Calculated properties

MoTe2, atomically thin sheet, strained -1% along both in-plane axes; DFT (PBE); EA 3.7 eV
rock-salt CsBr [No. 225], (001) biaxial strain, ε = -4.5%; DFT (PBE); ΔE vs. the undeformed cell 20.67 meV/atom; mean in-plane stress σ∥ (positive = tensile) -1.675 GPa
Na4PNI2 [No. 156]; PBE+D3; computed energy band gap 0.0 eV
RePtSb [No. 216]; AM05; ΔEf 0.8 eV per atom
WTiV2Se8 [No. 12]; r2SCAN+rVV10; density of electronic states g(E) within roughly 0.4 eV on either side of the Fermi level 0.440 states/eV per atom; spin polarization ratio near the Fermi energy 60.68 %; largest local spin magnetic moment μ_spin 1.768 Bohr magnetons
KLaHf2O6 [P4/mmm]; vdW-DF; electron band mass 1.05 m0
PbMg5S3Se3 [No. 8], external pressure of 8 GPa; MS2; electron band mass 1.05 m0
Mg2PbZnTe4 [No. 160]; PBE0; computed Eg^dir 2.799 eV
pyrochlore Ca2Ta2O7; revTPSS; cell volume per atom 13 Å³ per atom; vs experiment: volume 12.67 Å³/atom (diffraction)
In3Ga [No. 65]; DFT-LDA (remark: doubtful); mean Fermi speed 11.32 10⁵ m/s
ZrTiSe4 [No. 119], +3% axial strain along [100] at fixed cross-section; DFT (PBE) (remark: doubtful); density of electronic states g(E) within roughly 0.2 eV on either side of the Fermi level 0.205 states/eV per atom
ZrTiSi4 [No. 12], +1% equibiaxial strain in (010), other strain components zero; DFT-LDA; density of electronic states g(E) within roughly 0.4 eV on either side of the Fermi level 0.323 states/eV per atom